Calculated properties

Q: What does HSE06@PBE give for an α-cristobalite silicon(IV) oxide(001) slab (P41212) (8.8 Å thick layer)?
A: The calculated minimum direct band gap is 5.439 eV.
Experiment gives bulk SiO2 (P42/mnm) an optical gap of 8.75 eV (single crystal, 290 K, optical absorption threshold).

Task: estimate the PBEsol result for Zn2AsI (P3m1) (remark: without LO-TO splitting).
Answer: highest phonon wavenumber at q = 0 (without LO–TO splitting) 261 cm⁻¹

Q: What does LDA (VWN) give for rutile tin(IV) oxide (at a (001) biaxial strain of +3%)?
A: The calculated maximum gap around the Fermi energy is 0.857 eV and the calculated energy separation between the highest filled and lowest empty states is 0.857 eV.
Experimentally, unstrained SnO2 (P42/mnm) has a band gap of 3.6 eV (300 K, optical).

Q: What does LDA give for a tetragonal Au2Y3(100) slab (P4/mbm) (4.0 Å thick layer)?
A: The density of states N(E) averaged over approximately E_F ± 0.2 eV is 1.151 states/eV per atom.

Task: estimate the SevenNet-l3i5+D3(BJ) (machine-learned potential) result for monoclinic GaInSe2 (Pm).
Answer: bulk modulus K 29 GPa

Q: What does r2SCAN give for a rhombohedral InCd3(10-10) slab (R-3m) (4.8 Å thick layer) (remark: doubtful: it includes the strain energy of another functional's geometry)?
A: The surface energy γ is 0.51 J m⁻².

Q: What does PBE give for K2BrCl (P4/mmm)?
A: The calculated maximum gap around the Fermi energy is 4.394 eV and the calculated energy separation between the highest filled and lowest empty states is 4.394 eV.

Q: What does PBE give for a tetragonal PtRh(110) slab (P4/mmm) (3.8 Å thick layer) (remark: doubtful: it includes the strain energy of another functional's geometry)?
A: The surface energy γ is 2.10 J m⁻².

Task: estimate the LDA result for CoNiP2 (Pmma).
Answer: volume per atom 11.6 Å³ per atom

Task: estimate the PBE result for monoclinic Ga2In2AlP3As2 (Cm).
Answer: ΔH_f -0.35 eV/atom

Task: estimate the PBEsol result for tetragonal TiO2 (titanium(IV) oxide) (P42/nmc).
Answer: calculated electronic band gap 2.51 eV
As measured, TiO2 (phase not stated) has a band gap of 3.2 eV (pure).

Q: What does rev-vdW-DF2 give for the point defect S_N in orthorhombic Hf4C3N (Cmmm) (1 in every 4 substituted)?
A: The density of states N(E) averaged over approximately E_F ± 0.4 eV is 0.200 states/eV per atom.

Task: estimate the PBE result for orthorhombic InY2N3 (Immm).
Answer: cell parameter a 3.441 Å, length of lattice vector b 4.882 Å and c-axis length 10.16 Å

Task: estimate the MACE-MPA-0+D3(BJ) (machine-learned potential) result for the (110) surface of Na2S (Fm-3m) (11.3 Å film).
Answer: surface energy γ 0.64 J m⁻²

Task: estimate the PBEsol result for a rhombohedral Zn2Cd2MgTe5(11-20) slab (R3m) (6.7 Å thick layer).
Answer: surface energy γ 0.31 J m⁻²

Q: What does HSE06 give for orthorhombic Al3As2Sb (Imm2)?
A: The calculated minimum direct band gap is 1.761 eV.

Task: estimate the PBEsol result for TaNbC2 (C2/m).
Answer: minimum interatomic distance 2.212 Å

Task: estimate the PBE result for rhombohedral Cu4SrAs2 (R-3m).
Answer: density of states N(E) averaged over approximately E_F ± 0.4 eV 0.224 states/eV per atom

Q: What does LDA+SOC give for RuAsN (Pmn21)?
A: The calculated electronic band gap is 0.00 eV.

Q: What does LDA give for the point defect V_Ge^× (site 1 of 3) in trigonal SnGe3Si8 (P3m1) (36-atom supercell, elemental reference states) (remark: doubtful: it includes the strain energy of another functional's geometry)?
A: The defect formation energy is 3.86 eV.

Q: What does PBEsol give for a tetragonal Ru2VTa(110) slab (P4/mmm) (8.3 Å thick layer)?
A: The surface energy γ is 2.94 J m⁻².

Task: estimate the HSEsol result for a nanosheet of Ga2Al4Te3Se3 (remark: doubtful: it includes the strain energy of another functional's geometry).
Answer: enthalpy of mixing from the two-dimensional end members Al2TeSe and Ga2TeSe of the same structure type -8.612 meV/atom

Q: What does PBE give for a neutral C vacancy in a sheet of YCI (24-atom cell)?
A: The vacuum work function is 4.38 eV.

Task: estimate the PBE+D3(BJ) result for rhombohedral BiSbTe3 (R3m) (remark: doubtful: the gap is so narrow that the bands may be crossed or inverted).
Answer: calculated electronic band gap 0.07 eV